Simulation summary

- Hf$_{6}$PtAl$_{2}$ intermetallic (P-62m), at p = 4 GPa: r2SCAN average volume per atom 19.6 A^3/atom
- γ-InSe (R3m): optB88-vdW average volume per atom 30.9 A^3/atom
- Bi1 O1 S1 (I4/mmm): optB88-vdW average volume per atom 19.7 A^3/atom
- Sc2IrNi (Cmmm): PET-OMat-S (machine-learned potential) average volume per atom 16.4 A^3/atom
- Ge3 Si6 Sn1 (I-4m2), ε_[110] = -1%, uniaxial: HSE06 average volume per atom 22.1 A^3/atom
- yttrium silver selenide YAgSe$_{2}$ (C2): PET-OMAD-S (machine-learned potential) average volume per atom 24.0 A^3/atom
- Mg2 O4 Si1 (I-42d): r2SCAN average volume per atom 11.1 A^3/atom [experiment: Mg2 O4 Si1 (Pnma): volume = 10.37 Å³/atom (298 K, diffraction)]
- Cu2 Rb2 S1 Se1 (Amm2): LDA average volume per atom 28.8 A^3/atom
- Hg3 S4 Se2 Zn3 (Cm): HISS average volume per atom 23.4 A^3/atom
- magnesium copper aluminum selenide Mg$_{2}$CuAlSe$_{4}$ (I-42m): PBEsol average volume per atom 23.6 A^3/atom
- AgIn3As2Se2 (P-4m2): LDA average volume per atom 27.5 A^3/atom
- Ge1 Hf1 Se8 Si2 (Cmm2): r2SCAN average volume per atom 23.1 A^3/atom
- BeZnSn2N4 (I-4): PET-MAD-S 1.6+D3(BJ) (machine-learned potential) average volume per atom 12.1 A^3/atom
- S2 Te4 Ti3 (P3m1): r²SCAN+rVV10 average volume per atom 24.8 A^3/atom
- Na2GaF5 (P4/mmm): PBEsol average volume per atom 14.6 A^3/atom
- WCoAl$_{5}$ intermetallic (P4/mmm): HISS average volume per atom 14.5 A^3/atom
- alpha-Sb$_{2}$Te$_{3}$: HSE06+D3(BJ) average volume per atom 30.3 A^3/atom [experiment: volume = 31.24 Å³/atom (diffraction)]
- Ca3ZnAl3Cd2 (P-62m): r2SCAN average volume per atom 22.9 A^3/atom
- HfNi$_{5}$ intermetallic (Cmmm), ε$_{biax}$ = -3% in the (100) plane: HISS average volume per atom 11.4 A^3/atom
- C1 Ge1 Si3 Sn5 (Cm), at p = 0.5 GPa: PET-MAD-S 1.6 (machine-learned potential) average volume per atom 24.7 A^3/atom
- yttrium indium sulfide YInS$_{2}$ (R3m): MACE-MPA-0 (machine-learned potential) average volume per atom 26.2 A^3/atom
- HfTa2Ti3N6 (P-6m2): HSE06 average volume per atom 10.1 A^3/atom
- CaYNi$_{2}$ intermetallic (P4/mmm): HSE06 average volume per atom 19.9 A^3/atom
- TaV2MoO6 (R3), at 5 GPa: r2SCAN (remark: doubtful) average volume per atom 10.7 A^3/atom